Compound	Space group	Case	Method	Remark	V/N [A^3/atom]	measured
Ag2SnSSe2	Cmc2_1	-	HISS	-	26.6	-
cesium rubidium tin oxide (CsRbSn2O3)	R-3m	-0.8% (10-10) biaxial strain	r2SCAN+D3(BJ)	-	24.1	-
Zn2Cd2STe3	C2	-	PBEsol+D3	-	28.0	-
Lu2Sc3AgSe8	R3m	-	HSE06	-	26.5	-
SrSb2HfO6	R3	-	HISS	doubtful	18.2	-
hafnium platinum silicide (HfPtSi)	F-43m	+1% uniaxial strain parallel to [001]	r²SCAN	-	18.6	unstrained HfPtSi (Pnma): volume 15.91 Å³/atom (diffraction)
CaBi2SnO6	R3	at 6 GPa	r²SCAN	-	13.9	-
chalcopyrite CuGaTe2	-	-	HSE06	-	27.6	-
calcium tin selenide (CaSn2Se3)	P-3m1	-	WC	-	26.4	-
Sr2BaBN3	P4/mmm	-	vdW-DF3-opt2	-	18.9	-
delafossite AgAlO2	R-3m	at 6 GPa	PET-OMat-S (machine-learned potential)	-	10.9	AgAlO2 (P63/mmc) at ambient pressure: volume 11.09 Å³/atom (diffraction)
BeAu2I3Br	Cm	-	SevenNet-l3i5 (machine-learned potential)	-	37.4	-